crystal & symmetry & system & method & remark & result & expt. \\
\hline
Th$_{4}$Mn$_{2}$Ni$_{8}$Be$_{3}$Si$_{3}$As$_{4}$N$_{4}$ & I4/mmm & double counting: fixed, kelvin: 600 & r²SCAN+DMFT at 600 K with a fixed double counting, paramagnetic & - & paramagnet's gap by DMFT 0.0 eV; paramagnet's largest lasting local moment along one axis by DMFT 3.60 μB; largest instantaneous local moment along one axis by DMFT 3.77 μB & - \\
(100) Mn$_{2}$Co$_{4}$GeAs surface & P4/mmm & - & r2SCAN meta-GGA & - & surface energy 1.86 J/m² & - \\
CaPd$_{5}$C$_{3}$ & P-1 & - & r2SCAN meta-GGA & the magnetic order is undecided & largest atomic moment 0.19 μB; magnetisation 0.02 T; size of the spin polarisation at Fermi level 9 %; lead of parallel spins over the best other order 0.0 meV per magnetic atom & - \\
Heusler Ni2ZrGa & Fm-3m & - & r2SCAN meta-GGA & - & density 8.30 g/cm³; energy above competing phases 66 meV/atom; cohesive energy 5.00 eV/atom; states at Fermi level 0.80 per eV per atom & - \\
LaSc$_{2}$NbS$_{6}$ & P-1 & non-spin-polarized & r²SCAN+rVV10 & - & density 4.09 g/cm³; cohesive energy 5.80 eV/atom; states at Fermi level 0.196 per eV per atom & - \\
CrFe$_{2}$P$_{3}$ & P2$_{1}$/c & - & r2SCAN meta-GGA & - & net magnetic moment 0.00 μB per atom & - \\
K$_{4}$CaRhNb$_{4}$O$_{15}$ & P4/m & double counting: following, bands: pbesol, kelvin: 600 & PBEsol+DMFT at 600 K & - & magnetic ions' share of the states at the poorer edge of the gap by DMFT, taken as 0 if there is no gap or a wide band sets it 0.00 % & - \\
Mo$_{3}$Cr & P4/nmm & - & r2SCAN meta-GGA & - & volume 15.1 Å³ per atom & - \\
LaNb$_{3}$Ga$_{2}$B$_{6}$ & C2/m & non-spin-polarized & r2SCAN meta-GGA & - & volume 13.4 Å³ per atom & - \\
α-In$_{2}$Se$_{3}$ & R3m & - & r²SCAN+rVV10 & - & formation energy -0.65 eV per atom & formation enthalpy = -275.8 kJ/mol (recommended value from an assessment of experiments) \\
MgSiTeO5 & P212121 & - & r²SCAN+rVV10 & - & calculated band gap 4.51 eV & - \\
Sr3NiPd5 & P-3m1 & - & r2SCAN meta-GGA & - & volume 19.6 Å³ per atom & - \\
CaVSiO5 & P21/c & - & r2SCAN meta-GGA & - & density 3.66 g/cm³; energy above competing phases -6 meV/atom; cohesive energy 6.26 eV/atom & - \\
BaYZrPdAu & I4/mmm & - & PET-MAD, harmonic, on a structure that the potential relaxed and DFT didn't & - & lowest optical phonon at Γ (negative if imaginary) by a learned potential 3 cm⁻¹; highest phonon at Γ without the LO shift by a learned potential 189 cm⁻¹; lowest phonon among the waves that double the cell (negative if imaginary) by a learned potential 1 cm⁻¹; most imaginary phonon (negative, or 0 if there is none) by a learned potential 0 cm⁻¹; top of the phonon spectrum by a learned potential 189 cm⁻¹; mean phonon frequency by a learned potential 90 cm⁻¹ & - \\
In$_{3}$NbS$_{6}$ & I-4m2 & - & r²SCAN+rVV10 & the magnetic order is undecided & largest atomic moment 0.48 μB; magnetisation 0.05 T; size of the spin polarisation at Fermi level 84 % & - \\
NiSb$_{3}$O$_{6}$ & P-1 & - & r²SCAN+U+rVV10 & - & density 5.97 g/cm³; energy above competing phases 76 meV/atom & - \\
Y$_{3}$CuAs$_{2}$O$_{2}$ & P-6m2 & - & r²SCAN+rVV10 & - & formation energy -2.33 eV per atom & - \\
In$_{5}$Ge$_{3}$ & P-1 & - & r2SCAN meta-GGA & - & formation energy 0.02 eV per atom & - \\
PtTiSF6 & P-1 & - & r²SCAN+U+rVV10 & - & formation energy -2.52 eV per atom & - \\
(111) CO surface & Pnma & - & r²SCAN+rVV10 & - & surface energy 0.05 J/m² & - \\
V$_{2}$MoO$_{4}$ & P4$_{1}$22 & - & r²SCAN+U & - & shear modulus 47 GPa; Young's modulus 129 GPa & - \\
TeO$_{2}$ & P2$_{1}$/c & - & a learned potential, harmonic, on a structure that the potential relaxed and DFT didn't & - & lowest optical phonon at Γ (negative if imaginary) by a learned potential -216 cm⁻¹; highest phonon at Γ without the LO shift by a learned potential 750 cm⁻¹; lowest phonon among the waves that double the cell (negative if imaginary) by a learned potential -182 cm⁻¹; most imaginary phonon (negative, or 0 if there is none) by a learned potential -216 cm⁻¹; top of the phonon spectrum by a learned potential 777 cm⁻¹ & TeO2 (P43212): highest zone-centre phonon = 786 cm⁻¹ (single crystal, 85 K, Raman scattering) \\
cubic As$_{4}$O$_{6}$ & - & - & r2SCAN meta-GGA & - & shear modulus 8 GPa; Young's modulus 18 GPa & As4O6 (amorphous): shear modulus = 4.5 GPa, Young's modulus = 11.9 GPa \\
YCu4In & P63mc & - & r2SCAN meta-GGA & - & volume 15.4 Å³ per atom & - \\